Computed values

Q: What does PBE give for neutral Va$_{Pd}$ in PtPdSi [P31m] (supercell size: 27 atoms, reference: pure elements)?
A: The formation energy E$_f$ is 1.17 eV.

Task: estimate the B3LYP result for neutral Va$_{Ga}$ (next to 4 As) in In$_2$GaPAs$_2$ [P1] (supercell of 24 atoms).
Answer: net spin magnetic moment per cell 1.002 μB and maximum local spin moment 0.196 μB

Task: estimate the PBE result for P$_{As}$ in Cu$_4$SbAs [P4mm] (1 in every 4 substituted).
Answer: density of states within about 0.4 eV of the Fermi energy 0.316 states/eV per atom

Task: estimate the PBE result for Co$_2$GeSi(100) surface [P2$_1$] (9.0 Å thick) (remark: doubtful: it includes the strain energy of another functional's geometry).
Answer: surface formation energy 1.41 J m⁻²

Task: estimate the r2SCAN+D3(BJ) result for BaGe$_3$ [P6$_3$/mmc] (remark: doubtful).
Answer: density of states within about 0.2 eV of the Fermi energy 0.267 states/eV per atom

Q: What does PBEsol give for Cu(110) surface [Fm$\bar{3}$m] (8.9 Å thick)?
A: The density of states within about 0.2 eV of the Fermi energy is 0.288 states/eV per atom.

Task: estimate the r²SCAN result for FeSi-type ZrSb(001) surface (8.4 Å thick).
Answer: density of states within about 0.4 eV of the Fermi energy 0.538 states/eV per atom

Task: estimate the PBE result for InGa$_3$As$_4$(010) surface [Cm] (4.1 Å thick) (remark: doubtful: it includes the strain energy of another functional's geometry).
Answer: surface formation energy 0.39 J m⁻²

Task: estimate the PBE result for GeSiC$_2$(110) surface [I$\bar{4}$2d] (film thickness: 9.5 Å, termination: H).
Answer: ionization potential (IP) 4.81 eV

Task: estimate the PBEsol result for CoNiGeSi(100) surface [P2$_1$] (9.0 Å thick).
Answer: mean distance to the closest neighbouring atom 2.315 Å, slab thickness between the outermost nuclei 7.766 Å and minimum atomic pair distance r$_{min}$ 2.265 Å

Q: What does PBEsol give for neutral Va$_{Sb}$ (8-fold site) in CaSb$_2$ [P2$_1$/m] (supercell of 24 atoms)?
A: The mean outward displacement of first-shell atoms from the defect site is 0.010 Å and the largest host-atom relaxation distance is 0.156 Å.

Task: estimate the PBEsol result for the (100) surface of Ti3Cr2N5 [C2/m] (17.0 Å film).
Answer: density of states within about 0.2 eV of the Fermi energy 0.368 states/eV per atom, spin polarisation of the electronic states near the Fermi level -26.31 % and maximum local spin moment 1.741 μB

Q: What does PBE give for CoFe(100) surface [Cmmm] (4.2 Å thick)?
A: The total magnetic moment per atom is 2.31 μ_B/atom.

Task: estimate the PBE result for LaRu$_2$Al$_2$B [P4/mmm].
Answer: cell parameter a 4.225 Å and length of lattice vector c 5.678 Å
When it is measured, a = 4.21, c = 5.661 Å (295 K, diffraction).

Task: estimate the MS2 result for HfN(10$\bar{1}$0) surface [P6$_3$/mmc] (10.9 Å thick).
Answer: density of states within about 0.2 eV of the Fermi energy 0.376 states/eV per atom

Q: What does PW91 give for Ta$_3$Ge$_2$Si$_4$(001) surface [C2] (20.0 Å thick)?
A: The density of states within about 0.2 eV of the Fermi energy is 0.561 states/eV per atom.

Q: What does PBEsol give for InGaS$_3$ [R3c]?
A: The CBM effective mass is 0.07 m_0.

Task: estimate the r²SCAN result for Ga substituting for Zn (next to 8 Al and 4 Zn) in Zn3Al5 [P2/m] (1 in 12) (remark: doubtful).
Answer: ΔE$_{sub}$ 0.11 eV

Task: estimate the PBE+D3(BJ) result for a nanosheet of IrBr$_3$ [C2/m] (1L nanosheet).
Answer: ionization potential (IP) 5.70 eV

Q: What does PBEsol give for rhombohedral NaNbO$_3$ [R3c]?
A: The cell parameter a is 5.489 Å and the length of lattice vector c is 13.70 Å.
In experiments on NaNbO3 (R3c), a = 5.486, c = 13.73 Å (84 K, diffraction).

Q: What does TPSS give for HfZr$_3$V$_2$Re$_6$ [P3m1]?
A: The density of states within about 0.4 eV of the Fermi energy is 0.797 states/eV per atom.

Q: What does r²SCAN give for HfZrN$_2$ [P$\bar{1}$]?
A: The density of states within about 0.4 eV of the Fermi energy is 0.303 states/eV per atom.

Q: What does r²SCAN give for Ta$_3$Mn$_3$Sb$_2$ [Pmm2]?
A: The density of states within about 0.4 eV of the Fermi energy is 0.799 states/eV per atom, the spin polarisation of the electronic states near the Fermi level is 2.60 % and the maximum local spin moment is 3.240 μB.

Task: estimate the PBEsol result for Na$_2$TaNbO$_6$ [Fm$\bar{3}$m] (remark: doubtful).
Answer: hole effective mass (harmonic mean over directions) 1.617 m_0

Task: estimate the HSE06@PBE result for a nanosheet of CaPb$_3$I$_8$ [P$\bar{3}$m1] (1L nanosheet).
Answer: computed minimum direct band gap 3.869 eV

Task: estimate the r2SCAN+rVV10 result for W2MoSi6 [C222].
Answer: computed energy gap between occupied and unoccupied states 0.022 eV

Task: estimate the PBEsol result for Ga$_{Si}$ in CrB-type CaSi [Cmcm] (with 25% gallium).
Answer: cell parameter a 4.463 Å, b lattice parameter 10.76 Å, length of lattice vector c 3.952 Å and relative change in volume per atom 2.810 %

Task: estimate the r²SCAN result for Nb substituting for Ta (next to 6 Si, 2 Ta and 4 W) in Ta2WTiSi4 [Pmm2] (1 in 8).
Answer: density of states within about 0.4 eV of the Fermi energy 0.444 states/eV per atom

Q: What does PBE give for La$_2$YLuO$_6$ [Cm]?
A: The volume is 14.8 Å³/atom.

Q: What does PET-MAD-S 1.6 (machine-learned potential) give for Rb$_{Cs}$ in Cs$_2$LiIrC$_6$N$_6$ [Fm$\bar{3}$m] (1 in every 4 substituted)?
A: The ΔE$_{sub}$ is 0.41 eV.

Q: What does PBE give for BaMgGe(100) surface [P4/nmm] (6.9 Å thick)?
A: The computed electronic band gap is 0.00 eV.

Q: What does r2SCAN0+D4 give for Ag$_2$S [Pn$\bar{3}$m]?
A: The computed electronic band gap is 3.69 eV.
Experimentally, Ag2S (P21/c) has a band gap of 1.03 eV.